Computed values

According to PBEsol, the (31-2) surface of Y3BiO3 (C2/m) has a surface energy of 0.76 J/m². At the r2SCAN level, BiHf8Zr7O32 (P1) shows a density of 8.16 g/cm³, an energy above competing phases of 18 meV/atom and a cohesive energy of 7.42 eV/atom. According to r2SCAN, Al$_6$Au$_2$Ag$_2$Cu$_6$Ni$_3$ (I4/mmm, #139) has a formation energy of -0.33 eV per atom. According to r2SCAN+U, PtNi$_2$Ba$_3$O$_9$ (Pnma, #62) has a shear modulus of 36 GPa and a Young's modulus of 94 GPa. According to r2SCAN+rVV10, ordered Cd$_{0.8}$Zn$_{0.2}$O (Cmc2$_1$, #36) has a density of 7.78 g/cm³, an energy above competing phases of 44 meV/atom and a cohesive energy of 3.46 eV/atom. According to r2SCAN+rVV10, HgNa$_2$SiSe$_4$ (I$\bar{4}$, #82) has a formation energy of -0.78 eV per atom. At the r2SCAN level, SnPtPr (P$\bar{6}$2m, #189) (remark: 4f moments left out) shows a magnetic moment of 0.00 μB per atom. According to DD-RSH-CAM, SiC (Cmc2$_1$, #36) has a calculated excess of the least direct gap over the band gap by DD-RSH-CAM of 0.00 eV. At the r2SCAN level, Se3O4 (R-3) shows a formation energy of -0.53 eV per atom. According to r2SCAN+rVV10, NaBa$_6$NbB$_6$O$_{18}$ (R$\bar{3}$, #148) has a density of 4.83 g/cm³, an energy above competing phases of 32 meV/atom and a cohesive energy of 6.43 eV/atom. At the r2SCAN+rVV10 level, the (120) surface of ZnNiP2S6 (P21) shows a surface energy of 0.42 J/m². According to r2SCAN+rVV10, the (010) surface plane of In$_2$S$_3$ (Cmc2$_1$, #36) has a semilocal ionisation energy of 6.79 eV and a semilocal electron affinity of 5.06 eV. According to r2SCAN, In$_2$MgPbNa$_4$Se$_2$S$_6$ (P2/m, #10) has a formation energy of -1.05 eV per atom. According to r2SCAN+rVV10, La$_2$Sr$_2$O$_5$ (R$\bar{3}$m, #166) has a volume of 16.8 Å³ per atom. According to r2SCAN, Sc4GeP2Se (P4/mmm) has a density of 4.15 g/cm³, an energy above competing phases of 55 meV/atom, a cohesive energy of 5.20 eV/atom and a states at Fermi level of 0.18 per eV per atom. In experiments on HfO2 (P21/c), the volume is 11.53 Å³/atom (diffraction). According to r2SCAN+rVV10, monoclinic HfO2 (P21/c) has a volume of 11.4 Å³ per atom. According to r2SCAN, ZnSc3InGa4TiO15 (C2) has a magnetic moment of 0.00 μB per atom. According to HSE06, Mo$_{12}$Lu$_7$GdO$_{48}$ (P1, #1) has a calculated band gap of 4.56 eV. According to r2SCAN, In$_2$Ba$_3$N$_4$ (C2/c, #15) has a formation energy of -0.45 eV per atom. According to r2SCAN, NiSc$_2$As (Pmmn, #59) has a shear modulus of 42 GPa and a Young's modulus of 108 GPa. According to HSE06, Hg$_2$Ba$_9$Te$_9$ (I4/mmm, #139) has a calculated least direct gap of 1.92 eV. At the r2SCAN+U level, lithiophilite (MnLiPO$_4$) shows a shear modulus of 46 GPa and a Young's modulus of 119 GPa. At the r2SCANh level, Ta$_2$La$_9$PoO$_{21}$ (P1, #1) shows a volume of 15.4 Å³ per atom. According to r2SCAN+rVV10, In$_2$TeSe$_2$ (C2, #5) has a density of 6.17 g/cm³ and a cohesive energy of 3.19 eV/atom.